DFT results

When KLaTi2O6 (space group P4/mmm) (on the lattice of KLaHf2O6) is calculated with GGA-PBE, the average nearest-neighbor distance is 2.228 Å and the average distance from the Ti site to its 6 nearest neighbors is 2.077 Å.

When FeCoB (space group Ima2) (+1.5% biaxial (001) strain at constant perpendicular cell length) is calculated with MACE-MPA-0 (machine-learned potential), the strain energy per atom is 6.845 meV/atom and the average in-plane normal stress (+ tensile, − compressive) is 8.076 GPa.

As measured, WSe2 (P63/mmc) at ambient pressure has a highest zone-centre phonon of 310 cm⁻¹ (resonant Raman scattering). We ran DFT-LDA on 2H-tungsten(IV) selenide (at 6 GPa) (remark: without LO-TO splitting) and found that its highest phonon wavenumber at q = 0 (without LO–TO splitting) is 321 cm-1.

We ran GGA-PBE on LaAl<sub>2</sub>P (space group P6<sub>2</sub>22) and found that its ρ is 4.211 g/cm3, its average nearest-neighbor distance is 2.656 Å, its a-axis lattice constant is 6.022 Å, its lattice parameter c is 8.431 Å and its average distance from the P site to its 4 nearest neighbors is 2.451 Å.

When Sn<sub>4</sub>S<sub>5</sub>Se<sub>3</sub> (space group P3m1) ((0001) biaxial strain, ε = +0.8%) is calculated with PBE+D3(BJ), the a-axis lattice constant is 3.759 Å, the lattice parameter c is 23.48 Å, the ρ is 5.040 g/cm3, the average nearest-neighbor distance is 2.635 Å, the shortest Se–neighbor distance in the first coordination shell is 2.702 Å and the first-shell Se bond distance (max.) is 2.709 Å.

Measurements on CsAu (Pm-3m) find a volume of 38.71 Å³/atom (diffraction). We ran GGA-PBE on CsCl-type caesium auride and found that its volume per atom is 42 Å^3/atom.

When WMoS<sub>2</sub>Se<sub>2</sub> (space group P-6m2) is calculated with MACE-MPA-0+D3(BJ) (machine-learned potential), the VRH shear modulus G is 38.53 GPa, the isotropic Young's modulus in the Voigt–Reuss–Hill (VRH) scheme is 95.56 GPa, the C<sub>11</sub> is 237.1 GPa, the C<sub>12</sub> is 51.93 GPa, the C<sub>13</sub> is 13.44 GPa and the C<sub>33</sub> is 56.83 GPa.

We ran HSE on calcium bromide chloride (space group P2/m) ((001) biaxial strain, ε = -1.2%) and found that its theoretical direct gap E<sub>g</sub>,dir is 6.233 eV.

When MnVPSb (space group P3m1) (at 2 GPa) is calculated with GGA-PBEsol, the a-axis lattice constant is 3.208 Å, the lattice parameter c is 6.660 Å, the ρ is 7.234 g/cm3, the average nearest-neighbor distance is 2.392 Å and the average distance from the P site to its 6 nearest neighbors is 2.324 Å.

When ScInAlN3 (space group P3m1) (on the lattice of ScInGaN3) is calculated with PBE0, the theoretical direct gap E<sub>g</sub>,dir is 4.179 eV.

When K2TaNbO6 (space group P4/mmm) (at 2 GPa) is calculated with GGA-PBEsol, the a-axis lattice constant is 3.975 Å, the lattice parameter c is 7.950 Å, the ρ is 5.923 g/cm3, the average nearest-neighbor distance is 2.150 Å, the shortest K–neighbor distance in the first coordination shell is 2.804 Å and the first-shell K bond distance (max.) is 2.818 Å.

When an atomically thin sheet of tantalum disulphide (biaxially strained in plane by +0.75%) is calculated with PET-MAD-S 1.6 (machine-learned potential), the strain energy per atom is 1.399 meV/atom and the mean in-plane stress (σ<sub>xx</sub> + σ<sub>yy</sub>)/2 (negative in compression) is 0.922 N/m.

When Ge3N4 (Fd-3m) is measured, the shear modulus is 188 GPa (laser ultrasonics). When β-trigermanium tetranitride is calculated with GGA-PBEsol, the VRH shear modulus G is 79.72 GPa, the isotropic Young's modulus in the Voigt–Reuss–Hill (VRH) scheme is 209.4 GPa, the C<sub>11</sub> is 295.3 GPa, the C<sub>12</sub> is 155.6 GPa and the C<sub>13</sub> is 94.14 GPa.

When In<sub>2</sub>GaNAs<sub>2</sub> (space group P3m1) (at 4.5 GPa) is calculated with r2SCAN+rVV10, the density of electronic states g(E) within roughly 0.2 eV on either side of the Fermi level is 0.137 states/eV per atom.

When Co<sub>8</sub>GeN (space group P-42m) is calculated with GGA-PBEsol, the volume per atom is 12 Å^3/atom.

We ran GGA-PBEsol on CsAlSiO4 (space group Pnc2) and found that its ρ is 3.616 g/cm3, its average nearest-neighbor distance is 1.828 Å, its a-axis lattice constant is 9.462 Å, its unit-cell parameter b is 9.177 Å and its lattice parameter c is 5.330 Å.

We ran GGA-PBEsol on Hf<sub>5</sub>B<sub>4</sub>N (space group R-3m) and found that its formation energy is -0.8 eV per atom.

When La<sub>2</sub>InAl<sub>2</sub>Sb (space group Imm2) ((001) biaxial strain, ε = -1%) is calculated with r²SCAN, the strain energy per atom is 1.948 meV/atom and the average in-plane normal stress (+ tensile, − compressive) is -1.153 GPa.

Measurements on LaAl3 (P63/mmc) find a density of 4.12 g/cm³ (X-ray density) and a = 6.667, c = 4.616 Å (hexagonal, precipitate in Ti alloy). When Ni3Sn-type lanthanum trialuminide is calculated with GGA-PBEsol, the ρ is 4.210 g/cm3, the average nearest-neighbor distance is 2.868 Å, the a-axis lattice constant is 6.599 Å, the lattice parameter c is 4.599 Å and the average distance from the La site to its 12 nearest neighbors is 3.254 Å.

In the lab, HgSO4 (Pmn21) shows a band gap of 4.13 eV (298 K, UV-Vis-NIR transmittance). We ran r²SCAN on HgSO4 (space group Pmn21) and found that its theoretical electronic band gap is 2.0 eV.

When NaAg<sub>2</sub>PS<sub>4</sub> (space group I-42m) is calculated with LAK, the conduction-band effective mass is 0.30 m_e.

We ran GGA-PBEsol on GaAlN<sub>2</sub> (space group R-3m) (remark: without LO-TO splitting) and found that its highest phonon wavenumber at q = 0 (without LO–TO splitting) is 683 cm-1.

We ran r²SCAN on Tl<sub>3</sub>ZnCl<sub>5</sub> (space group I4/mcm) and found that its theoretical direct gap E<sub>g</sub>,dir is 3.580 eV.

When M-type lutetium orthotantalate (space group C2/c) ((010) biaxial strain, ε = -1.5%) is calculated with GGA-PBE, the average in-plane normal stress (+ tensile, − compressive) is -5.933 GPa.